Formula & Symmetry & observed & Functional & Mean atomic volume [A^3/atom] \\
\hline
KLuS2 & R-3m, rhombohedral & volume 24.61 Å³/atom (301 K, diffraction) & r²SCAN+rVV10 & 24.3 \\
AgPI2F6 & P2/m, monoclinic & - & DFT-r2SCAN & 20.6 \\
K2Be3S4 & C222, orthorhombic & - & DFT-PBE & 19.1 \\
HfTiN2Cl2 & Pmm2 & - & r²SCAN+rVV10 & 17.9 \\
CoMnO(AsO4) & C2/c, monoclinic & - & PBE+U & 12.3 \\
NaPd8 & I4/mmm, tetragonal & - & DFT-r2SCAN & 15.2 \\
KSiBO4 & P31c, trigonal & - & DFT-HSE06 & 11.7 \\
V2As3 & C2/m, monoclinic & - & DFT-r2SCAN & 17.9 \\
Na2ZrS3 & Imm2, orthorhombic & - & DFT-r2SCAN & 21.1 \\
Zr5NiSn3 & P6_3/mcm, hexagonal & - & DFT-r2SCAN & 21.0 \\
HgV2O6 & C2/m, monoclinic & HgV2O6 (Pbca): volume 11.81 Å³/atom (diffraction) & DFT-r2SCAN & 13.3 \\
K2TcF6 & P-3m1, trigonal & volume 14.91 Å³/atom (213 K, diffraction) & r²SCAN+rVV10 & 14.3 \\
wurtsalt ZnZrN2 & P3m1 & - & DFT-r2SCAN & 12.3 \\
Rb4Cu4Br8Cl3 & Cmmm & - & r²SCAN+rVV10 & 26.6 \\
Zn2BeO3 & Cc & - & DFT-PBE & 10.2 \\
Na2LiSn & R-3m, rhombohedral & - & DFT-r2SCAN & 25.5 \\